## GeSi3 in Pmn21, +3% (010) biaxial strain, out-of-plane dimension fixed
PBEsol results
calculated minimum direct band gap: 0.400 eV

## Na2PtO3 in Fddd, under biaxial strain of -3% in the (001) plane
r²SCAN results
calculated minimum direct band gap: 1.964 eV

## RbNaH2O2 in Pm, under biaxial strain of +1% in the (001) plane
GW (G0W0@PBE) results
calculated minimum direct band gap: 5.236 eV

## WSTe in Cm, -2.4% uniaxial strain along [100], other dimensions held
PBE+D3(BJ) results
calculated minimum direct band gap: 1.299 eV

## cubic perovskite KTaO3, +3% [110] uniaxial strain, lateral dimensions fixed
GLLB-SC results
calculated minimum direct band gap: 4.743 eV
expt.: unstrained KTaO3 (Pm-3m): smallest direct gap 4.15 eV (295 K, spectroscopic ellipsometry)

## InGa3P4 in R3m, +3% biaxial strain in the (0001) plane, other dimensions held
HSE06 results
calculated minimum direct band gap: 1.638 eV

## ZnN2O6 in Pa-3, under biaxial strain of -4.5% in the (110) plane
PBEsol results
calculated minimum direct band gap: 3.161 eV

## tetragonal BiOCl in P4/nmm, at a pressure of 8 GPa
revPBE+D3(BJ) results
calculated minimum direct band gap: 3.067 eV
expt.: BiOCl (P4/nmm) at ambient pressure: smallest direct gap 3.5 eV (298 K, optical absorption)